Computed values

Calculations on AgLa2LiO2S2 [#115] with HSE06 yield an a of 4.036 Å, a lattice parameter c of 8.931 Å, a D_calc of 5.579 g/cc and an average nearest-neighbor distance of 2.464 Å.

Calculations on SeO2 [#26] (+1% biaxial strain in the (010) plane) with HSE06+D3 yield an a of 5.121 Å, a lattice constant b of 4.477 Å, a D_calc of 4.079 g/cc, an average nearest-neighbor distance of 1.676 Å, a smallest first-neighbour distance of oxygen of 1.616 Å and a first-shell O bond distance (max.) of 1.794 Å. Experiment gives unstrained SeO2 (selenolite, tetragonal, P42/mbc) a density of 4.161 g/cm³ (299 K, X-ray diffraction).

With r2SCAN, we obtain for NiV8 [#139] an a of 8.745 Å, a lattice parameter c of 3.031 Å, a D_calc of 6.680 g/cc and an average nearest-neighbor distance of 2.546 Å.

Calculations on anti-Ruddlesden–Popper Bi2Ca4O with HSE06 yield an a of 4.744 Å, a lattice parameter c of 16.55 Å, a D_calc of 5.297 g/cc, an average nearest-neighbor distance of 2.717 Å, a smallest first-neighbour distance of bismuth of 3.246 Å and a first-shell Bi bond distance (max.) of 3.376 Å. Experiment gives it a = 4.719 Å.

With r2SCAN, we obtain for Ga2TlAg3Se6 [#82] an a of 6.060 Å, a lattice parameter c of 34.38 Å, a D_calc of 6.005 g/cc and an average nearest-neighbor distance of 2.502 Å.

With r2SCAN, we obtain for Al2Cu2IrRu [#42] an a of 4.654 Å, a lattice constant b of 9.162 Å, a lattice parameter c of 7.585 Å, a D_calc of 9.741 g/cc and an average nearest-neighbor distance of 2.416 Å.

Calculations on Cu4ZrMg [#216] with r2SCAN yield an a of 7.009 Å, a D_calc of 7.131 g/cc and an average nearest-neighbor distance of 2.615 Å.

Calculations on C6H16Al2Cl4N2 [#2] with r²SCAN+D3(BJ) yield an a of 6.702 Å, a lattice constant b of 7.271 Å, a lattice parameter c of 8.035 Å, a D_calc of 1.544 g/cc, an average nearest-neighbor distance of 1.310 Å and a smallest first-neighbour distance of chlorine of 2.117 Å.

With r2SCAN, we obtain for Hg3Zn5S6Te2 [P3m1] (-0.5% uniaxial strain along [0001]) an a of 4.083 Å, a lattice parameter c of 26.66 Å, a D_calc of 5.938 g/cc, an average nearest-neighbor distance of 2.418 Å, a smallest first-neighbour distance of sulfur of 2.298 Å and a first-shell S bond distance (max.) of 2.555 Å.

With PBEsol, we obtain for Mn23C6 [#225] (remark: doubtful) an a of 10.24 Å, a D_calc of 8.256 g/cc, an average nearest-neighbor distance of 2.069 Å, a smallest first-neighbour distance of carbon of 2.027 Å and a first-shell C bond distance (max.) of 2.044 Å. In the lab, Mn23C6 (Fm-3m) shows a = 10.61 Å (Cr23C6 type, X-ray diffraction) and a density of 7.478 g/cm³ (X-ray).

With r2SCAN, we obtain for Zr2SrCaO6 [#121] (at 4 GPa) an a of 5.655 Å, a lattice parameter c of 8.278 Å, a D_calc of 5.095 g/cc, an average nearest-neighbor distance of 2.164 Å and an avg. NN distance at the Zr site (6 neighbors) of 2.076 Å.

Calculations on A15 AuV3 [#223] with r2SCAN yield an a of 4.840 Å, a D_calc of 10.25 g/cc and an average nearest-neighbor distance of 2.491 Å. Experiment gives it a = 4.88 Å (A15).

Calculations on PbGe3 [#115] with r2SCAN yield an a of 4.224 Å, a lattice parameter c of 6.074 Å, a D_calc of 6.513 g/cc, an average nearest-neighbor distance of 2.560 Å, a smallest first-neighbour distance of germanium of 2.515 Å and a first-shell Ge bond distance (max.) of 2.693 Å.

Calculations on Rh2FeHf3 [#123] (+2.4% biaxial strain in the (001) plane) with r2SCAN yield an a of 3.294 Å, a lattice parameter c of 9.386 Å, a D_calc of 13.00 g/cc, an average nearest-neighbor distance of 2.783 Å, a smallest first-neighbour distance of rhodium of 2.794 Å and a first-shell Rh bond distance (max.) of 3.294 Å.

With r2SCAN, we obtain for ordered Ge0.875Si0.125 [#115] (-1.6% biaxial strain in the (001) plane) an a of 3.930 Å, a lattice parameter c of 11.37 Å, a D_calc of 5.073 g/cc, an average nearest-neighbor distance of 2.420 Å, a smallest first-neighbour distance of silicon of 2.398 Å and a first-shell Si bond distance (max.) of 2.398 Å.

With r2SCAN, we obtain for WLaSr2O6 [#12] (+1% biaxial strain in the (001) plane) an a of 10.23 Å, a lattice constant b of 6.004 Å, a lattice parameter c of 6.004 Å, a D_calc of 6.502 g/cc, an average nearest-neighbor distance of 2.129 Å and a smallest first-neighbour distance of tungsten of 1.968 Å.

Calculations on SnGe2C3Si2 [P1] (-2.4% biaxial strain in the (001) plane) with HSE06 yield an a of 4.749 Å, a lattice constant b of 4.759 Å, a lattice parameter c of 5.846 Å, a D_calc of 5.369 g/cc, an average nearest-neighbor distance of 1.991 Å and a smallest first-neighbour distance of silicon of 1.889 Å.

Calculations on CoIr2Nb [#123] with PBEsol yield an a of 3.818 Å, a lattice parameter c of 3.761 Å, a D_calc of 16.24 g/cc and an average nearest-neighbor distance of 2.680 Å.

Calculations on Ru2LaSi [#63] with PBEsol yield an a of 4.296 Å, a lattice constant b of 16.25 Å, a lattice parameter c of 4.258 Å, a D_calc of 8.248 g/cc and an average nearest-neighbor distance of 2.550 Å.

Calculations on α-Fe (spins parallel) with PBEsol yield an a of 2.785 Å, a D_calc of 8.590 g/cc and an average nearest-neighbor distance of 2.412 Å. As measured, Fe (α (bcc), Im-3m) has a = 2.866 Å (298 K). As measured, Fe (α, Im-3m) has a density of 7.87 g/cm³.

With r2SCAN, we obtain for Cd3MgSTe3 [#160] an a of 4.501 Å, a lattice parameter c of 44.11 Å, a D_calc of 4.997 g/cc and an average nearest-neighbor distance of 2.712 Å.

With r2SCAN, we obtain for In2Cu2Au7 [#71] an a of 3.760 Å, a lattice constant b of 8.122 Å, a lattice parameter c of 12.90 Å, a D_calc of 14.63 g/cc, an average nearest-neighbor distance of 2.743 Å and a smallest first-neighbour distance of indium of 2.810 Å.

Calculations on Co4YNaO8 [#216] with r2SCAN yield an a of 8.365 Å, a D_calc of 5.398 g/cc, an average nearest-neighbor distance of 1.953 Å, a smallest first-neighbour distance of yttrium of 2.100 Å and a first-shell Y bond distance (max.) of 2.100 Å.

Calculations on FeKO3 [#148] with PBEsol yield an a of 5.037 Å, a lattice parameter c of 17.70 Å, a D_calc of 3.663 g/cc and an average nearest-neighbor distance of 1.973 Å.